Simulation summary

scheelite LaNbO<sub>4</sub> by GW (G0W0 from PBEsol) -> calculated VBM–CBM gap 6.08 eV; vs experimental value: LaNbO4 (C2/c): optical gap 4.35 eV (from a fit that allows for excitons, at an unstated temperature, by diffuse reflectance, on a powder)
RhTeS2 [C2/m] by HSE06 -> minimum optical phonon frequency ω<sub>min</sub> at the Γ point (imaginary modes negative) 16.91 cm^-1
CaLi<sub>2</sub>Na<sub>2</sub>P<sub>2</sub> [#166] by HSE06 (remark: without LO-TO splitting) -> ω<sub>max</sub>(Γ) 410 cm^-1
Fe<sub>3</sub>Si<sub>2</sub>W [#123], +0.75% uniaxial strain along [100] by r²SCAN -> minimum optical phonon frequency ω<sub>min</sub> at the Γ point (imaginary modes negative) 129.8 cm^-1
ordered Si<sub>0.5</sub>Ge<sub>0.5</sub>S<sub>2</sub> [#4] by SevenNet-l3i5+D3(BJ) (machine-learned potential) -> volume per atom 22.7 Å^3/atom
Cu2Al7 [P-31m] by PBEsol -> minimum optical phonon frequency ω<sub>min</sub> at the Γ point (imaginary modes negative) 96.73 cm^-1, phonon-limited resistivity along the c axis at room temperature 6.471 uOhm cm, electronic mean free path at room temperature 13.48 nm
ClO<sub>4</sub>Sb<sub>2</sub>Sc [#123] by PBEsol -> static ε<sub>r</sub> 31.7
AlCo<sub>2</sub>Ga<sub>2</sub> [#164] by PET-OMat-S (machine-learned potential) -> B<sub>0</sub> 132 GPa
NaO<sub>2</sub>Y [#194], -1% uniaxial strain along [11-20] by r²SCAN -> volume per atom 13.9 Å^3/atom; vs experimental value: unstrained NaO2Y (C2/c): volume 13.62 Å³/atom (diffraction)
Ti4IrZn3 [P4/mmm] by PET-OMat-S (machine-learned potential) -> elastic modulus C<sub>44</sub> 66.18 GPa, polycrystalline Poisson's ratio ν (Hill average) 0.353, longitudinal sound velocity v<sub>l</sub> (polycrystalline) 4.930 km s⁻¹, polycrystalline transverse sound velocity 2.349 km s⁻¹, elastic-constant Debye temperature T<sub>D</sub> 316.2 K
ordered Ba<sub>2</sub>Sb<sub>0.5</sub>As<sub>0.5</sub> [#123] by OFR2 -> volume per atom 41.5 Å^3/atom
MoTa<sub>2</sub>Ti [#225] by PBEsol -> volume per atom 16.6 Å^3/atom
BaCa<sub>2</sub>Sr<sub>2</sub>Te<sub>5</sub> [#12] by PBEsol -> hole effective mass m<sub>h</sub>* harmonically averaged over directions 0.329 mₑ, ω<sub>max</sub>(Γ) of the simulation cell 175.5 cm^-1, enthalpy of mixing ΔH<sub>mix</sub> from the C2/m end members BaCa<sub>4</sub>Te<sub>5</sub> and BaSr<sub>4</sub>Te<sub>5</sub> 6.688 meV per atom
B5P4Sb [Imm2] by r²SCAN+D3(BJ) (remark: doubtful: it includes the strain energy of another functional's geometry) -> formation enthalpy -0.27 eV per atom
BiBr<sub>6</sub>KNa<sub>2</sub> [#146], -0.8% biaxial strain in the (0001) plane by HISS -> minimum optical phonon frequency ω<sub>min</sub> at the Γ point (imaginary modes negative) 43.18 cm^-1
CoNiPd [Imm2] by EAM (force field) -> volume per atom 12.5 Å^3/atom
B<sub>3</sub>KS<sub>5</sub> [#1] by MACE-MPA-0 (machine-learned potential) (remark: without LO-TO splitting) -> ω<sub>max</sub>(Γ) 852 cm^-1
Ba<sub>2</sub>O<sub>7</sub>V<sub>2</sub> [#12] by r²SCAN -> avg. distance from Ba to its 6 NNs 2.676 Å
monoclinic Mo<sub>2</sub>O<sub>8</sub>Zr [#15], -2.25% uniaxial strain along [001] by PET-OMAD-S (machine-learned potential) -> volume per atom 12.8 Å^3/atom; vs experimental value: unstrained Mo2O8Zr (C2/c): volume 13.00 Å³/atom (diffraction)
K2Rb2SSe [P4mm] by AK13 -> conduction-band effective mass 0.71 mₑ
beta-AuSe, +1.5% uniaxial strain along [001], other dimensions held by r²SCAN+D3(BJ) -> mean nearest-neighbour distance 2.448 Å, shortest Se–X distance (X in the first shell) 2.431 Å, distance from selenium to the furthest atom in its first coordination sphere 2.499 Å
AgCu<sub>3</sub>Ir [#8], +3.6% biaxial strain in the (001) plane, other dimensions held by SOGGA11 -> DOS within ~0.2 eV of E<sub>F</sub> 0.644 states/eV per atom, energy difference ΔE with respect to the unstrained lattice 36.59 meV per atom, average in-plane normal stress (+ tensile, − compressive) 11.27 GPa
Al<sub>5</sub>Ni<sub>4</sub>Ti [#123], on the lattice of CoNi4Al5 by rSCAN -> calculated VBM–CBM gap 0.00 eV
La<sub>2</sub>NaNbO<sub>6</sub> [#146] by PBEsol -> hole effective mass m<sub>h</sub>* harmonically averaged over directions 2.342 mₑ, Hill-averaged shear modulus G<sub>H</sub> 44.98 GPa, isotropic Young's modulus in the Voigt–Reuss–Hill (VRH) scheme 110.8 GPa, elastic modulus C<sub>11</sub> 177.7 GPa, elastic modulus C<sub>12</sub> 79.47 GPa, elastic modulus C<sub>13</sub> 28.79 GPa